Simulation summary

According to DFT-PBEsol, cubic CaH2 (calcium hydride) (space group Fm-3m) has a volume per atom of 12.9 Å3/atom. In experiments on CaH2 (Pnma), the volume is 12.25 Å³/atom (150 K, diffraction).
According to WC, monoclinic Ru-Co-Ni compound RuCoNi2 (space group Cm) has a magnetic moment of 0.52 Bohr magnetons per atom.
At the SevenNet-0 (machine-learned potential) level, HfZrGe2O8 (space group I-4) shows a transverse elastic wave velocity in the polycrystal of 3.365 km/s and a θ_D from elastic constants of 510.1 K.
According to MACE-MPA-0 (machine-learned potential), Al_Ge (site 1 of 5) in triclinic ordered Si1.75Ge1.25N4 (space group P1) (1 of 5 replaced) has a ΔE_sub of -1.96 eV.
According to DFT-PBEsol, a (010)-oriented surface of orthorhombic Au-Cu-Sn compound AuCuSn2 (space group Imm2) (slab thickness = 10.5 Å) has an avg. NN distance r_NN of 2.632 Å, a distance between the top and bottom atomic planes of the slab of 10.15 Å and a smallest interatomic separation of 2.473 Å.
At the DFT (LDA) level, a (0001)-oriented surface of rhombohedral Sb (slab thickness = 11.1 Å) (remark: doubtful: it includes the strain energy of another functional's geometry) shows an E_surf of 0.36 J/m2.
According to DFT-PBE, Sn_In in tetragonal Pt-Cu-In compound Pt2CuIn (space group P4/mmm) (doped with 25% tin) has a mean density of states in a window of roughly ±0.4 eV centred on E_F of 0.266 states/eV per atom.
According to DFT-PBE, a (11-20)-oriented surface of rhombohedral ordered CdS0.5Se0.5 (space group R-3m) (slab thickness = 4.0 Å) has a calculated smallest direct gap of 1.067 eV.
At the HSE06@PBE level, a (100)-oriented surface of orthorhombic CdHgZnTe3 (cadmium mercury zinc telluride) (space group Imm2) (slab thickness = 9.0 Å) shows an electron affinity of 3.64 eV.
According to DFT-PBEsol, a (11-20)-oriented surface of 2H-GaAs (slab thickness = 10.0 Å) has an avg. NN distance r_NN of 2.443 Å, a distance between the top and bottom atomic planes of the slab of 8.435 Å and a smallest interatomic separation of 2.415 Å.
At the DFT-PBEsol level, a (110) film of AlAs (about 14 Å thick, with P for the outermost As) shows an E_vac − E_VBM of 5.40 eV.
At the DFT-PBEsol level, neutral V_Sb (site 2 of 6) in monoclinic GaAl5Sb6 (gallium aluminum antimonide) (space group Cm) (36-atom simulation cell) (remark: doubtful) shows a net spin magnetic moment per cell of 0.245 μB and a maximum local spin moment of 0.020 μB.
According to PET-OMat-S (machine-learned potential), ZrNiSi2 (space group Pmn21) has an isotropic shear modulus μ (Hill approximation) of 63.83 GPa and a Young's modulus E in the Hill approximation of 166.1 GPa.
At the DFT-PBEsol level, hexagonal WSiC2 (space group P63mc) shows a unit-cell edge length a of 3.083 Å and a c-axis lattice parameter of 11.22 Å.
According to r²SCAN+rVV10, Y3Sc4InN8 (space group Pmmm) has a calculated E_LUMO − E_HOMO of 0.623 eV.
At the DFT-HSE06 level, trigonal Zn2PBr (space group P3m1) shows a calculated smallest direct gap of 0.759 eV.
At the HSE06@PBE level, monoclinic ordered Cd0.2Mg0.1Zn0.7Te (space group Pm) shows a calculated band gap of 1.84 eV.
At the DFT-HSE06 level, neutral Fe_Bi (site 1 of 2) in rhombohedral LaBi2FeO6 (lanthanum bismuth iron oxide) (space group R3) (30-atom simulation cell) shows a calculated widest band gap in the vicinity of the Fermi level of 2.198 eV, a calculated E_LUMO − E_HOMO of 2.198 eV, a net spin magnetic moment per cell of 20 μB and a maximum local spin moment of 4.207 μB.
According to r²SCAN+rVV10, a sheet of monoclinic ordered Hf0.5Ti0.5SeTe (space group P2/m) (2L) has a mean density of states in a window of roughly ±0.2 eV centred on E_F of 0.231 states/eV per atom.
At the RPBE level, a (111)-oriented surface of fcc Pd (slab thickness = 6.7 Å) (remark: doubtful: it includes the strain energy of another functional's geometry) shows an E_surf of 1.10 J/m2. Measurements on Pd (fcc, Fm-3m) find a mean surface energy of 2.1 J/m².
At the DFT-r2SCAN level, neutral V_Sb (site 2 of 2) in orthorhombic ordered InP0.25Sb0.75 (space group Pmm2) (32-atom simulation cell) (remark: doubtful) shows a net spin magnetic moment per cell of 0.366 μB and a maximum local spin moment of 0.034 μB.
According to DFT-PBE, a (001)-oriented surface of orthorhombic W2MoSi6 (tungsten molybdenum silicide) (space group C222) (slab thickness = 13.2 Å) (remark: doubtful: it includes the strain energy of another functional's geometry) has an E_surf of 1.98 J/m2.
At the DFT-PBE level, a (010)-oriented surface of oP10-FeB4 (slab thickness = 5.3 Å) (remark: doubtful) shows a mean density of states in a window of roughly ±0.2 eV centred on E_F of 0.470 states/eV per atom.
According to optB86b-vdW, a sheet of Ge4SeS3 has an E_vac − E_VBM of 4.55 eV.
At the r²SCAN+rVV10 level, a sheet of In4TeSeS2 (space group Cm) (1 layer) shows a calculated smallest direct gap of 1.761 eV.
According to rev-vdW-DF2, TaWS3Te (space group P3m1) (remark: doubtful) has a mean density of states in a window of roughly ±0.4 eV centred on E_F of 0.385 states/eV per atom.
According to DFT-PBE, a neutral Al vacancy (site 2 of 2) in ScInAl2N4 (space group P3m1) (32-atom cell, from the pure elements) has an energy of formation of 8.25 eV.
At the SevenNet-0 (machine-learned potential) level, In_Ga (site 2 of 5) in monoclinic Ga5AlN6 (gallium aluminum nitride) (space group Cm) (1 of 20 replaced) shows a ΔE_sub of 1.66 eV.
According to RPBE+D3, rhombohedral Bi2Te2Se (space group R3m) has a volume per atom of 33.1 Å3/atom.
According to DFT-PBE, the (110) surface of zircon-type LuVO4 (space group I41/amd) (10.0 Å film) has an E_surf of 0.73 J/m2.
At the DFT-PBE level, the (010) surface of TaNbAsP (space group Imm2) (3.4 Å film) shows an electron affinity of 4.74 eV.
According to DFT-PBEsol, a (0001) film of WSi2 (tungsten silicide) (approximately 9 Å thick) has a vacuum work function of 4.40 eV.